Calculated properties

crystal & space group & case & theory & remark & result & observed \\
\hline
ordered HfS$_{1.5}$Se$_{0.5}$ & - & isolated sheet, uniaxially strained in-plane by +1.5%, normal to a shortest lattice vector & PBE & - & cell length a 3.665 Å; lattice parameter b 6.454 Å; average nearest-neighbour interatomic distance 2.573 Å; out-of-plane distance between the outermost atoms 3.041 Å; distance from sulfur to the closest atom in its first coordination shell 2.543 Å; largest S–ligand distance in the first coordination shell 2.567 Å & - \\
orthorhombic VBiO$_{4}$ & #65 & - & PBEsol & - & shear modulus (VRH average) 54.16 GPa; aggregate Young's modulus Y (VRH) 146.3 GPa & - \\
rhombohedral ordered Ga$_{0.5}$Al$_{1.5}$O$_{3}$ & #148 & -3% axial strain in the [0001] direction & PBE0@PBE & - & calculated minimum direct energy gap 7.597 eV & Ga0.5Al1.5O3 (alloy, R-3c): band gap = 7.88 eV (film, XPS energy-loss onset) \\
trigonal AlGa$_{2}$In$_{3}$N$_{6}$ & #156 & - & PET-OMat-S+D3(BJ) (machine-learned potential) & - & incompressibility 149 GPa & - \\
hexagonal WS$_{2}$ & #194 & +2% equibiaxial strain in (0001) & PBE+D3(BJ) & without LO-TO splitting & maximum zone-center phonon frequency (no LO-TO splitting) 429 cm⁻¹ & unstrained WS2 (P63/mmc): highest zone-centre phonon = 438.3 cm⁻¹ (powder, 300 K, infrared reflectance) \\
tetragonal ordered ZnSe$_{0.25}$Te$_{0.75}$ & #115 & - & GW (G₀W₀@PBE) & - & calculated minimum direct energy gap 1.987 eV & - \\
wurtzite ZnSe & - & - & PBE & - & E$_{form}$ -0.70 eV per atom & ZnSe (F-43m): formation enthalpy = -163 kJ/mol (298 K) \\
trigonal ordered Ti$_{1.5}$Zr$_{1.5}$C$_{2}$ & #156 & - & r2SCAN & - & average DOS within approximately ±0.2 eV of the Fermi level 0.262 states/eV per atom & - \\
ZrSi6C7 & I-4m2 & - & PET-OMat-S (machine-learned potential) & without LO-TO splitting & maximum zone-center phonon frequency (no LO-TO splitting) 868 cm⁻¹ & - \\
trigonal Mo$_{4}$Ta$_{2}$CN$_{5}$ & #156 & -2% equibiaxial strain in (0001) & PBEsol & - & average DOS within approximately ±0.4 eV of the Fermi level 0.374 states/eV per atom & - \\
rhombohedral ordered In$_{0.5}$Al$_{0.5}$P$_{0.5}$Sb$_{0.5}$ & #160 & - & PET-MAD-S 1.6 (machine-learned potential) & - & cell volume per atom 27.2 A^3/atom & - \\
monoclinic VTi$_{3}$HfN$_{5}$ & #8 & -1% equibiaxial strain in (100) & r2SCAN & - & average DOS within approximately ±0.2 eV of the Fermi level 0.401 states/eV per atom; strain energy 3.658 meV/atom; mean in-plane stress (negative in compression) -5.659 GPa & - \\
BaFCl & P4/nmm & - & optB88-vdW & without LO-TO splitting & maximum zone-center phonon frequency (no LO-TO splitting) 287 cm⁻¹ & - \\
pyrochlore Cd$_{2}$Sb$_{2}$O$_{7}$ & - & +3% axial strain in the [001] direction & PBEsol & - & calculated minimum direct energy gap 0.569 eV & - \\
AlZn & P-6m2 & - & PBE & - & cell volume per atom 16.1 A^3/atom & - \\
trigonal WSSe & #156 & in the GeSSe lattice & r2SCAN+rVV10 & - & average DOS within approximately ±0.2 eV of the Fermi level 0.387 states/eV per atom; Fermi velocity averaged over the Fermi surface 3.059 10⁵ m/s & - \\
rhombohedral Sn$_{2}$CGe & #160 & -1.5% equibiaxial strain in (10$\bar{1}$0) & PBE & - & cell volume per atom 22.5 A^3/atom & - \\
rhombohedral PbSiCSn & #160 & - & rev-vdW-DF2 & - & average DOS within approximately ±0.2 eV of the Fermi level 0.299 states/eV per atom & - \\
CoNiSi4 & P4/mmm & - & SevenNet-0 (machine-learned potential) & - & frequency of the lowest Γ-point optical mode (negative values denote imaginary frequencies) 103.5 cm⁻¹ & - \\
rock-salt TiC & #225 & at 12 GPa & MEAM (force field) & - & cell volume per atom 10.3 A^3/atom & TiC (Fm-3m) at ambient pressure: volume = 10.13 Å³/atom (diffraction) \\
rhombohedral PbSnSe$_{2}$ & #166 & -2.4% equibiaxial strain in (10$\bar{1}$0) & PBEsol & - & frequency of the lowest Γ-point optical mode (negative values denote imaginary frequencies) 44.04 cm⁻¹ & - \\
orthorhombic SiO$_{2}$ & #46 & +2% axial strain in the [100] direction & PBEsol & - & largest O–ligand distance in the first coordination shell 1.627 Å & - \\
trigonal Ni$_{2}$Pt & #164 & - & PBEsol & - & cell volume per atom 12.3 A^3/atom & - \\
tetragonal Al$_{2}$YLaO$_{6}$ & #123 & [110]–[001] shear strain: +0.75% & MACE-MPA-0+D3(BJ) (machine-learned potential) & - & strain energy 0.257 meV/atom; τ 1.056 GPa & - \\
monoclinic Ir$_{3}$ZrSi$_{3}$Ge & #6 & - & PET-MAD-S 1.6 (machine-learned potential) & - & frequency of the lowest Γ-point optical mode (negative values denote imaginary frequencies) 45.21 cm⁻¹ & - \\
monoclinic Al$_{2}$GaBN$_{4}$ & #6 & - & revPBE+D3(BJ) & doubtful: it includes the strain energy of another functional's geometry & E$_{form}$ -0.99 eV per atom & - \\
trigonal CdGe$_{2}$I$_{6}$ & #164 & - & rev-vdW-DF2 & - & E$_{form}$ -0.72 eV per atom & - \\
Cu3In2AlO6 & C2/m & at 3 GPa & AM05 & - & calculated E$_{g}$ 0.69 eV & - \\
orthorhombic W$_{2}$TaCN$_{2}$ & #38 & - & PBEsol & - & cell volume per atom 10.4 A^3/atom & - \\
MoCoS$_{2}$Se$_{2}$ & - & isolated sheet, uniaxial strain of +3% in the sheet plane, transverse to the shortest primitive vector, no Poisson relaxation & PBEsol & - & average DOS within approximately ±0.2 eV of the Fermi level 0.557 states/eV per atom; spin polarization ratio near the Fermi energy 56.06 %; highest spin moment of any atom 0.746 μ_B & - \\
L12 FePt$_{3}$ & - & - & PBE & not the ground state & cell volume per atom 15.0 A^3/atom & volume = 14.42 Å³/atom (diffraction) \\
trigonal ordered Ga$_{0.5}$Al$_{0.5}$As & #156 & - & PBE & - & m$_{e}$* 0.07 m_0 & - \\